Computed values

Formula, Space group, System, Method, Result, measured
AgZn2BO4, I-42m, -, r2SCAN's bands fitted to HSE06's (with spin-orbit coupling), SOC-included HSE06 gap of the input bands 2.09 eV, -
Ba2AuInO4, P4/mmm, -, QSGW with the vertex, E_g (QSGW with vertex corrections) 3.96 eV; smallest direct gap in vertex-corrected quasiparticle self-consistent GW 4.46 eV, -
LaAl3(BO3)4, R32, -, r2SCAN+U, "four-phonon contribution to the total scattering rate of heat-carrying phonons at 600 K (BTE, r2SCAN+U) 14.8 %", -
zinc-blende GaSb, -, -, "Meep, on r2SCAN+rVV10 with the gap of HSE06", wire grid polariser extinction ratio (ER) at 365 nm 36.4 dB; WGP transmittance T at λ = 365 nm 60 %, -
Y4CN, Imma, -, r2SCAN, magnetic moment 0.0 Bohr magnetons per atom, -
Ga4GeSb2Te, I-4, carriers: electrons, HSE06, smallest HSE06 direct gap between the first and second conduction bands near the band edge (up to 5 eV) 0.31 eV, -
BaMg2(PO4)2, R-3, -, r2SCAN, bulk modulus B 77 GPa, -
zircon-type DyAsO4, -, -, r2SCAN, r2SCAN-calculated ε_inf 3.34, -
FeIrO4, I41md, -, r2SCANh, formation energy from the elements -1.2 eV per atom, -
CdSb2F8, C2/m, -, "HSE06 with spin-orbit coupling where it matters, over all directions", electron effective mass 1.25 m_e, -
Sc4Ga3Sn, Imm2, -, anisotropic Eliashberg theory in r2SCAN, anisotropic Migdal–Eliashberg critical temperature T_c calculated with r²SCAN 0.0 K, -
CaLu2Co9, R-3m, -, r2SCAN, crystal density 8.91 g/cm3; energy above the convex hull of competing phases 53 meV atom⁻¹; atomization energy per atom 4.51 eV per atom; density of states at the Fermi level 0.84 per eV per atom, -
AlB2-type MgB2, P6/mmm, (11-22) surface plane, r2SCAN, WF 3.8 eV, -
MgCdZn2S4, I-42m, -, DD-RSH-CAM with spin-orbit coupling, calculated lowest direct band-to-band transition energy minus band gap in DD-RSH-CAM 0.00 eV, -
K2Hf2S5, C2/m, "wavelength: 850, thickness: 1000, diameter: 20, bias: 1, gap: HSE06, bands: hse06", AMSET (on HSE06's bands), electron mobility in the photodiode 19.8 cm²/Vs; photodiode hole mobility μ_h 16.7 cm²/Vs, -
chalcopyrite CdSnAs2, -, -, r2SCAN+rVV10, "mean free path above which phonons carry half of the heat at 300 K (Boltzmann transport, r²SCAN) 225.0 nm; Γ_4ph/Γ_total of heat-carrying phonons at 300 K (r2SCAN, BTE) 21.7 %; gain in phonon thermal conductivity at 300 K on removing isotope scattering (r2SCAN with a dispersion correction) 1.3 %", -
monazite-type BiPO4, P21/c, -, DD-r2SCANH with spin-orbit coupling, energy by which the lowest direct gap exceeds the band gap with the DD-r2SCANH functional 0.08 eV, -
Mn4Ta2O9, P-3c1, -, "harmonic phonons in HSE06 (as a correction to r2SCAN's, with PBEsol+U's Born charges)", average phonon frequency (HSE06) 332 cm-1; harmonic ZPVE at the HSE06 level 61.8 meV atom⁻¹; wavenumber of the softest cell-doubling phonon with the HSE06 hybrid functional (negative when imaginary) 30 cm-1; highest HSE06 phonon frequency 799 cm-1; per-axis RMS thermal displacement of O atoms at 0 K from HSE06 0.0555 angstrom; HSE06 mean force constant of O 206 N/m, -
Sr4CaO5, C2/m, -, r2SCAN0, cell volume per atom 16 Å3/atom, -
Ta3Ni7, C2/m, -, r2SCAN+rVV10, crystal density 12.76 g/cm3; energy above the convex hull of competing phases 26 meV atom⁻¹; atomization energy per atom 6.25 eV per atom; density of states at the Fermi level 0.41 per eV per atom, -
Cd4TeSeS2, I-42m, -, r2SCAN, r2SCAN Boltzmann-transport lattice thermal conductivity κ_l along the best-conducting direction at 300 K 5.36 W m⁻¹ K⁻¹, -
HgBeSe2, I-42d, "bands: hse06, direction: fastest, kelvin: 300, field: 100, length: 50", ensemble Monte Carlo (on r2SCAN's valleys corrected by HSE06), peak electron drift velocity 1.60 10⁷ cm/s; field strength at which the electron drift velocity rises to 90% of its maximum 31 kV/cm; field E_peak of maximum electron drift velocity 41 kV/cm; relative decrease in electron velocity between the peak-velocity field and twice that field 29 %; electron drift velocity at 100 kV/cm 1.03 10⁷ cm/s; average electron energy at 100 kV/cm 0.669 eV, -
BaBi2O4, C2/m, -, "HSE06, on the structure from r2SCAN+rVV10, of the electrons alone, at long wavelengths", HSE06 birefringence 0.194; HSE06 refractive index 2.114, -
K4TeO5, I4, -, r2SCAN, calculated minimum direct band gap 2.39 eV, -
Ca2CdSe3, Cc, -, G0W0 with spin-orbit coupling, calculated VBM–CBM gap 3.7 eV, -
MnPd7, Fm-3m, (100) surface plane, r2SCAN, surface energy γ 1.8 J/m^2, -
FeCo5, Cmmm, -, r2SCAN, mean interband contribution to Im ε between 800 and 2500 nm 29.9; average C_abs/V of a small sphere in water (λ = 700–1350 nm) 4.4 μm² per μm³; average C_abs/V of a small sphere in water (λ = 400–700 nm) 14.2 μm² per μm³, -
Ag3Pb, I4/mmm, -, r2SCAN, formation energy from the elements 0.1 eV per atom, -
wurtzite GaN, P63mc, -, r2SCAN+rVV10, calculated minimum direct band gap 2.36 eV, "band gap = 3.4 eV (wurtzite, optical)"
Ca3TeSe2, Immm, -, r2SCAN+rVV10, pressure derivative of the average refractive index (dn/dP) 11.36 10⁻³ per GPa; maximum stress-optic constant C 7.66 per TPa; maximum M_2 (longitudinal acoustic mode) 6.00 10⁻¹⁵ s³/kg; largest Brillouin scattering figure of merit n⁷p²/ρv 318.8 10⁻⁹ m² s/kg, -
Ac5Pt2O12, C2/m, (001) surface plane, r2SCAN, surface energy γ 0.9 J/m^2, -
NbSbO5, C2/c, (010) surface plane, r2SCAN+rVV10, IP 7.3 eV, -